Calculated properties

## O transport along the Σ7 symmetric tilt grain boundary of fcc Rh (boundary plane (321), tilt axis [-111])
r2SCAN results
remark: this method missed its lab check
interstitial O migration energy along [-111]: 0.53 eV
interstitial O migration energy along [1-45]: 0.89 eV

## the reaction SiH3SiH2SiH2* → SiH3SiH2* + SiH2* on Sc/Si-terminated ScSi(010) (axes c < a < b)
harmonic transition-state theory on optB88-vdW//rev-vdW-DF2 results
remark: the same calculation in rev-vdW-DF2 missed its lab check on barriers; the program warned about an electronic state
200 °C forward rate constant, log10(k/s⁻¹): 6.1
300 °C forward rate constant, log10(k/s⁻¹): 7.3
400 °C forward rate constant, log10(k/s⁻¹): 8.1
log₁₀(k_−1/s⁻¹), reverse step, per site with θ = 1 for each reacting adsorbate, T = 300 °C: 3.4

## NiCl2 bulk (space group R-3m), etch reaction NiCl2(s) + HBr(g) → NiClBr(g) + HCl(g)
rev-vdW-DF2//r²SCAN+rVV10 results
remark: only r2SCAN+rVV10 has a lab check's verdict
energy of the overall reaction per atom removed: 1.87 eV

## a free-standing (001) film of 10 cation layers cut from rutile (P42/mnm) TiO2, 2×2 cell, with 4 NH3 taken up on each face per 84 Å² cell
r²SCAN+rVV10 results
remark: not checked against measurements; sensitive to the arrangement of H; the k-mesh can miss a band edge
χ (bulk CBM, two-surface average): 1.76 eV

## TiB (space group Pnma)
RPBE results
a: 6.1538 Å
lattice parameter b: 3.0715 Å
unit-cell edge length c: 4.5982 Å
experiment: a = 6.12, b = 3.06, c = 4.56 Å (diffraction, on the paper's own axes)

## elementary step C2H5* + O* → C2H4* + OH* on Pt(111)
r²SCAN+rVV10//rev-vdW-DF2 results
remark: the same calculation in rev-vdW-DF2 missed its lab check
ΔE‡ from the separately adsorbed reactants: 1.24 eV

## Cu (space group Fm-3m), solute W on the (111) surface, (557) vicinal, no reconstruction, ⟨110⟩/{100} steps, terrace width 12.4 Å, W–W separation 7.6 Å parallel to the step, energy zero: W_Cu in the surface layer at mid-terrace
r²SCAN+rVV10 on rescaled PBEsol geometries results
remark: not checked against measurements
site energy for substitution of a step-edge Cu atom: 0.63 eV
site energy for substitution of a top-layer Cu atom at the foot of the step: -0.28 eV
energy of the adatom site at the step, with the extra Cu atom at its bulk chemical potential: 1.31 eV
site energy as a terrace adatom (extra Cu atom referenced to the bulk): 2.44 eV

## HfPdGa (space group P-62c), r2SCAN structure
r2SCAN results
Sharvin conductance per unit area through the (0001) plane: 0.311 ×10¹⁵ S/m²
Sharvin conductance per unit area through the (10-10) plane: 0.0976 ×10¹⁵ S/m²
Sharvin conductance per unit area through the (11-20) plane: 0.101 ×10¹⁵ S/m²
Sharvin conductance per unit area through the (10-11) plane: 0.221 ×10¹⁵ S/m²

## cubic diamond (C), Ge_C-Va_C complex, most stable configuration on the diffusion path
HSE06 results
remark: the same calculation in r2SCAN missed its lab check
V_rel (q = -2, EF = VBM): 5.7 Å³
relaxation volume in charge state -2 with the Fermi level at the conduction band minimum: 4.0 Å³

## a-In-Ga-O (cation ratio In:Ga = 3:1), O atom (bonded to 2 In and 1 Ga at 1.86 to 2.14 Å), quenched, defect-free, sample ID 2
LAK on r²SCAN geometries results
remark: such values missed their lab check; a learned potential made the glass
C_Q (e²qQ/h) of ¹⁷O: 4.34 MHz

## c-[C(CH(CH3)2)CHCHC(CH2)CHCH]* → c-[C(C(CH3)2)CHCHC(CH2)CHCH]* + H* on Ru(0001)
harmonic transition-state theory on rev-vdW-DF2 results
remark: this method missed its lab check on barriers
200 °C forward rate constant, log10(k/s⁻¹): 8.5
300 °C forward rate constant, log10(k/s⁻¹): 9.2
400 °C forward rate constant, log10(k/s⁻¹): 9.7
log₁₀(k_−1/s⁻¹), reverse step, per site with θ = 1 for each reacting adsorbate, T = 300 °C: 6.2

## AlMe2Cl adsorbed on a free monolayer of h-BN, 0.74 intact molecules per nm²
ωB97M-V//r²SCAN+rVV10 results
remark: not checked against measurements
ΔE_ads relative to ½ [Al(CH3)2Cl]2(g): -0.01 eV

## CoSi2 (space group Fm-3m), free-standing 1.84 nm thick (111) film, 18-atomic-layer slab, Si-terminated on both sides, unrelaxed spacing of 0.77 Å to the subsurface Co layer, ordered O adlayer (8.2 atoms/nm²) on the top surface, T = 300 K, transport along [10-1], projected onto atomic spheres
r2SCAN results
ballistic conductance fraction on the O adatoms: 2.7 %
relative contribution of atomic layer 1 from the top (silicon) to the ballistic conductance: 1.6 %
relative contribution of atomic layer 2 from the top (cobalt) to the ballistic conductance: 12.6 %
relative contribution of atomic layer 3 from the top (silicon) to the ballistic conductance: 1.8 %
relative contribution of atomic layer 4 from the top (silicon) to the ballistic conductance: 1.4 %
relative contribution of atomic layer 5 from the top (cobalt) to the ballistic conductance: 10.9 %

## beta-Si3N4 (space group P63/m), P_i center, most stable configuration on the diffusion path
HSE06 results
remark: not checked against measurements
lowest principal value of the elastic dipole tensor for q = -1, EF = E_VBM (positive = expansive): 4.4 eV
intermediate principal value of the elastic dipole tensor (positive = expansive) for charge state -1, Fermi level at the VBM: 8.2 eV
maximum principal elastic dipole, charge -1, EF − E_VBM = 0 (positive for expansion): 9.0 eV

## glassy InGaZnO4, O atom (bonded to 3 In and 1 Ga; 3.70 Å from the defect) at interstitial H (charge -1; as a hydroxyl; nearest metals Ga at 2.4 Å, Ga at 2.5 Å, Ga at 2.7 Å, In at 2.8 Å and Ga at 2.9 Å)
HSE06 on r²SCAN geometries results
remark: such values missed their lab check; a learned potential made the glass; it may ionize in a larger cell; metals trap two of the electrons, and in HSE06 such forms are almost never as stable as charge +1
C_Q (e²qQ/h) of ¹⁷O: -2.72 MHz

## ion-pair production in the gas phase (e + IrHCl2 → IrHCl⁺ + Cl⁻ + e)
CCSD(T)//ωB97X-D3(BJ) results
remark: not checked against measurements
0 K thermochemical threshold energy: 9.29 eV

## perovskite BaZrO3, (001) film at 0% biaxial strain, space group C2/m, pseudocubic axes a ≤ b, single domain at 0 K and fixed strain
LDA results
remark: not checked against measurements; its symmetry isn't settled
out-of-plane differential permittivity averaged over fields from −1 to +1 MV/cm: 46.7
P(1 MV/cm) − P(0) along the film normal: 4.05 μC/cm2
stored energy density at an out-of-plane field of 1 MV/cm: 2.05 J/cm³

## wurtzite AlN with 25% Sr and 25% Hf on the cation sublattice, no applied stress, one SQS realization with cell contents Al24Sr12Hf12N48
LDA results
remark: the same calculation in r2SCAN+rVV10 missed its lab check
electromechanical coupling coefficient k_t²: 14.5 %

## a-Al2O3 with a surface OH coverage of 7.2 per nm², reaction AsH3 → AsH2* + H*, in-plane cell area 1.11 nm²
HSE06-D3(BJ)//r²SCAN+rVV10 results
remark: not checked against measurements; one patch of a glass that a learned potential made; the slab has a lower form
ΔE_rxn (separated reactants → adsorbed products): 1.36 eV

## Ag (space group Fm-3m), step along [1-10] on the (110) surface, unreconstructed, monatomic step, from vicinal (7 7 -1), terrace width 14.2 Å
r²SCAN+rVV10 on rescaled PBEsol geometries results
remark: rough, as it depends on the slab's thickness; such dipoles came out smaller than the few measured ones
step dipole per period along the edge (positive values lower the work function): 0.002 D

## amorphous In-Ga-Zn oxide (In:Ga:Zn = 1:1:2), O atom (neighbours Ga at 1.81 Å (which has 3 O), In at 2.07 Å (5 O), In at 2.16 Å (5 O); 2.71 Å from the defect) at an O vacancy (charge +1; the missing O was bonded to 1 In and 2 Ga; nearest metals Ga at 1.8 Å, In at 2.3 Å, Ga at 3.0 Å, Zn at 3.1 Å and Ga at 3.4 Å)
r2SCAN results
remark: not checked against measurements; a learned potential made the glass; it may ionize in a larger cell; this form is never the stable one in HSE06
contact hyperfine parameter for O-17: -101 MHz
smallest-magnitude principal value of the ¹⁷O hyperfine tensor: -88.0 MHz
¹⁷O hyperfine principal value (intermediate in magnitude): -89.0 MHz
largest-magnitude principal value of the ¹⁷O hyperfine tensor: -125 MHz

## the gas-phase dissociative electron attachment e⁻ + TaCl4(OH) → TaCl3(OH)⁻ + Cl
PBE0-D3(BJ)//ωB97X-D3(BJ) results
remark: not checked against measurements
0 K thermochemical threshold energy: 2.39 eV

## Nb(110) with 0.8 Cl per nm² on its terrace, etch step *NbCl3 + *Cl → NbCl4(g) (the Nb is an adatom, and takes Cl from the terrace), 1.23 nm² cell
r²SCAN+rVV10 results
remark: not checked against measurements
ΔEr for forming the adsorbed products, before they desorb: 0.38 eV
ΔE_rxn with the product adsorbed in its lowest-energy form found: 0.19 eV

## combined attack of HF and H3O⁺ on an Al(OH)2(H2O)-NHAl(OH)2(H2O) cluster representing AlN with Al–N bond rupture in aqueous medium, extra explicit H2O: 3, etchant: 1 mol/L, preassociated, pathway: metal binds incoming ligand first
ωB97M-V/C-PCM//B3LYP-D4 results
remark: this method missed its lab check; includes the metal's uptake of water; the metal may hold too few waters; forms with a further bridge, which can be much lower, were left out
complexation free energy at 25 °C (reactant complex minus separated reactants): -94.2 kJ mol⁻¹
ΔG at 25 °C from the separated reactants to the first transition state (Al–F bond formation with hydrogen transfer): -18.5 kJ mol⁻¹
relative free energy of the pre-cleavage intermediate carrying a new non-aqua ligand on the metal (25 °C, sum of isolated reactants set to zero): -120.1 kJ mol⁻¹
G(TS2) − G(separated reactants) for Al–N bond breaking with H transfer at 25 °C: -41.7 kJ mol⁻¹
Gibbs free energy of the product complex relative to the separated reactants at 25 °C: -140.1 kJ mol⁻¹

## isolated neutral P–Nb atom pair, zero of energy at infinitely separated atoms, lowest electronic state obtained
scalar-relativistic CCSD(T) results
remark: not checked against measurements; less sure, as one determinant describes the pair poorly
interatomic potential at 1.2 Å: 44.27 eV

## Mo(110), with half a layer of O in threefold hollows (2×1), surface Mo atom (bonded to 2 O and 10 Mo, and to Br of the adsorbate; 1.2 Å below the adsorbate-free surface's top heavy atom; one of 2 alike) beside intact adsorbed HfBr4, coverage 0.89 per nm²
r²SCAN on r²SCAN+rVV10 geometries results
remark: partly dissociated, with a bond stretched by over 18%
Q_Bader of Mo (ground state): 0.50 e
q_Bader(Mo) with the core hole (hole charge included): 0.05 e

## N at a subsurface interstitial site of Si-terminated tetragonal MoSi2(112), N: 1.2 at./nm², strongest-binding site 2.15–4.3 Å deep
RPBE on rescaled rev-vdW-DF2 geometries results
remark: the same calculation in rev-vdW-DF2 missed its lab check on pure metals
E_abs = E(host + N) − E(host) − [E(NH3, gas) − 3/2 E(H2, gas)]: 3.22 eV
energy relative to adsorbed N: 2.93 eV

## imidazole adsorbed on dried amorphous SiO2, with strained, exposed Si and 1.4 free OH per nm², coverage 0.69 per nm², intact
rev-vdW-DF2//r²SCAN+rVV10 results
remark: the same calculation in r2SCAN+rVV10 missed its lab check; one small patch, and a learned potential made the glass; the surface is metastable, as it has a lower form
Ead (negative values indicate attraction to the surface): -1.86 eV

## gaseous GaMe2(StBu)⁺, doublet, cation of: (tert-butanethiolato)dimethylgallium
ωB97X-D3(BJ) results
zero point energy (ZPE): 5.338 eV

## TiO2 in the rutile structure with Ga on 2 of the Ti sites and 1 O site left vacant in 8 formula units, film orientation: (110), biaxial strain: -2%, space group: Cm, configuration: lowest in energy found, axes: ideal rutile with a ≤ b, conditions: single domain, 0 K, fixed strain
LDA results
remark: the same calculation in r2SCAN+rVV10 missed its lab check; for one orientation of the dopants; the cell is polar, so this may be a frozen ferroelectric's response; undoped rutile TiO2 comes out much too soft
smallest eigenvalue of the static dielectric tensor: 33.9
middle principal value of the diagonalised static permittivity tensor: 38.9
largest principal static dielectric constant: 131

## CaPdSn (space group Pnma), DFT-r2SCAN optimised structure, b0 < a0 < c0
r²SCAN + spin-orbit coupling results
ρ₀λ product along a (constant mean free path approximation): 30.6 ×10⁻¹⁶ Ω m²
ρλ along the b axis at constant λ: 17.4 ×10⁻¹⁶ Ω m²
resistivity–mean free path product for transport along c, constant-λ approximation: 18.2 ×10⁻¹⁶ Ω m²
ρ×λ figure of merit (constant mean free path, from the isotropic average of the conductivity tensor): 20.7 ×10⁻¹⁶ Ω m²

## wurtzite GaN (space group P63mc), Si on Ga's site next to a vacancy of N, net spin 1 μB at charge +3 and 0 μB at charge +2, in a metastable form at charge +2
HSE06 + one-dimensional multiphonon theory results
remark: one charge is never the lowest (negative U); the pair isn't bound at some charges; other routes probably dominate; the repulsion is overstated; such values missed their lab check badly, and real capture can be far faster
σp (direct multiphonon, 300 K, q = +2): 3.5e-22 cm²
σp (direct multiphonon, 150 K, q = +2): 6e-24 cm²
σp (direct multiphonon, 450 K, q = +2): 2.2e-21 cm²
direct multiphonon hole capture coefficient at 300 K for the defect in charge state +2: 3.5e-15 cm³/s
activation energy of the hole capture cross section near 300 K for charge state +2: 0.13 eV